DFT results

crystal  space group  case  functional  remark  calculated band gap [eV]  experiment
RbBa2P5O15  Pc, #7  using the r²SCAN-relaxed structure  HSE06 with spin-orbit coupling  -  7.14  -
chalcopyrite ZnGeP2  I-42d  on the r2SCAN structure  G0W0@HSE06  -  2.15  band gap 2.2 eV
defect chalcopyrite ZnGa2S4  -  using the r²SCAN-relaxed structure  PBEsol-1/2  -  3.54  -
LaCuOS  P4/nmm, #129  -  BLYP  -  1.59  band gap 3.1 eV
TlHgCl3  Pnma  on the r2SCAN+rVV10 structure  an optimally tuned hybrid with spin-orbit coupling  -  4.38  band gap 2.74 eV (single crystal, 292 K, optical absorption edge)
NaH3Se2O6  P21/c, #14  using the r²SCAN-relaxed structure  QSGW with the vertex  -  8.33  optical gap 4.9 eV (single crystal, 298 K, approximate value, optical absorption edge)
CsCdInTe3  C2/c, #15  -  PBE0  -  2.70  band gap 1.78 eV (monoclinic)
Nd3Ga3Ge2O10S3  P-62c, #190  -  revPBE  4f levels left out  3.05  -
EuZn2P2  P-3m1  -  B3LYP  -  1.23  -
Ba4B11O20F  Cmc21, #36  using the r²SCAN-relaxed structure  B3LYP  -  7.00  -
rock-salt CaO  Fm-3m  on the r2SCAN structure  QSGW with the vertex  -  7.35  band gap 7.0 eV
tetragonal CsPb2Br5  I4/mcm, #140  cell and ions relaxed in r2SCAN+rVV10  LC-ωPBE  -  8.48  optical gap 3.4 eV (tetragonal layered, single crystal, UV-vis absorption)